MgIrP (P21/c), Fe substituting for Ir, 1 in 8 by HSE06 hybrid DFT => substitutional energy 2.33 eV
Pd7SnGe2 (Fmmm) by DFT (PBEsol) => near-Fermi-level density of states (DOS, window half-width ≈ 0.4 eV) 0.327 states/eV per atom
X1-Lu2SiO5 by DD-r2SCANH => calculated maximum gap around the Fermi energy 7.732 eV, calculated energy gap between occupied and unoccupied states 7.732 eV [measured: Lu2SiO5 (C2/c): optical gap 6.6 eV (8 K)]
NdY3S6 (P21/m), (100) surface, 10.3 Å film by PBEsol+SOC => specific surface energy 0.98 J m-2